Crystal	Symmetry	System	Functional	Theoretical band gap [eV]	measured
Bi2BrI5	Cm	-	r2SCAN+rVV10	2.51	-
NaCrSe2	R-3m	-	HSEsol	1.27	-
rutile GeO2	P42/mnm	(110) surface, 12.5 Å film	HSE06@PBE	3.24	bulk GeO2 (rutile, P42/mnm): band gap 4.68 eV
HgSeTeZn (11-20)	P3m1	10.8 Å thick film	HSE03	1.42	-
LaYSi	I4/mmm	(100) surface, 6.7 Å film	PBEsol	0.00	-
monoclinic InSe	C2/m	-	HSE06	1.21	InSe (phase not stated): band gap 1.2 eV
SnSiGe2	I-42d	(110) surface, 8.4 Å film, hydrogen-capped	LDA	1.18	-
Al6As4SbP	C222	-	HSE06@PBE	1.81	-
2H-aluminium nitride (10-10)	-	10.8 Å thick film	LDA	2.77	bulk AlN (2H, P63mc): band gap 6.2 eV (direct)
Br2CsISn perovskite	P4/mmm	-	HSEsol	0.81	Br2CsISn (alloy, Pm-3m): band gap 1.62 eV (diffuse reflectance)
SnTe10Zr	-	two-dimensional crystal	PBE	0.00	-
Td-tungsten(IV) telluride	-	two-dimensional crystal, 3L	r2SCAN+SOC	0.00	WTe2 (1T' monolayer, Pmn21): band gap 0.06 eV (monolayer, film, doped, ARPES)
Al2CoNi (110)	Pmm2	6.5 Å thick film	PBE	0.00	-
BiGe2S5Sb	P3m1	-	PW91	0.52	-
BaCl4Sr (101)	P4/mmm	8.2 Å thick film	r2SCAN	5.93	-
Y4MgZnSe8	F-43m	-	PBE0	2.28	-
GeHfN8Si3Sn	Pm	-	HSE06@PBE	3.12	-
lanthanum yttriate (LaYO3)	P3m1	(11-20) surface plane, 7.6 Å thick film	PBEsol	2.93	-
In4Te2SeS	Pm	-	PBE0+D4	1.60	-
MgSnCS	R3m	(11-20) surface, 5.7 Å film	HSE06	0.71	-
Bi3SbTe6	Cm	two-dimensional crystal, 2L	PBE0@PBE	1.48	-
Sr2ZrTiO6	I4/m	-	GW (G0W0@PBE)	4.29	-
BeCuIrLi (110)	F-43m	3.9 Å thick film	r2SCAN	0.00	-
AsBi3Sb4Se6Te6	Pm	-	RPBE+D3	0.27	-
barium hydride chloride (BaHCl)	-	thin (100)-oriented layer, approx. thickness 9 Å, Sr instead of the outermost Ba	HSE06@PBE	5.13	-
chalcopyrite AgGaSe2	I-42d	-	HSE06@PBE	1.27	band gap 1.7 eV (optical absorption edge)
Pb2HfTiO6	P4mm	-	PBEsol	1.63	-
hafnium titanate (HfTiO4)	P21212	(010) surface plane, 10.1 Å thick film	RPBE	2.83	HfTiO4 (orthorhombic, Pbcn): optical gap 3.42 eV (film, annealed, indirect allowed transition, XPS Hf:Ti 0.38:0.62, optical absorption)
AlInMgO4 (11-20)	R3m	8.2 Å thick film	PBEsol	1.90	-
F4LiNa3	Pm-3m	-	GW (G0W0@PBE)	10.74	-
Hg5Se2Te3	R3m	-	r2SCAN+D3(BJ)	0.00	-
CGe4Sn (11-20)	P3m1	3.9 Å thick film	optB88-vdW	0.29	-